{"compound": "VPO5", "space_group": "P42/mbc", "system": "+2% uniaxial strain along [001]", "method": "WC", "mean atomic volume [Å^3/atom]": 12, "expt.": "unstrained VPO5 (Pnma): volume = 11.87 Å³/atom (diffraction)"}
{"compound": "Sn2Cd4SeTe5", "space_group": "P3m1", "method": "GGA-PBEsol", "mean atomic volume [Å^3/atom]": 27}
{"compound": "Y2BiO2", "space_group": "I4/mmm", "method": "LDA", "mean atomic volume [Å^3/atom]": 19}
{"compound": "GaNiTa", "space_group": "P-62m", "system": "+2% biaxial strain parallel to (0001)", "method": "PET-OMat-S (machine-learned potential)", "mean atomic volume [Å^3/atom]": 15}